How well do first-principles methods describe C5H5NIBr (P-1)?

Volume. Calculations give 14.11 Å³/atom with r²SCAN+rVV10. Experiment gives 14.92 Å³/atom (295 K, diffraction).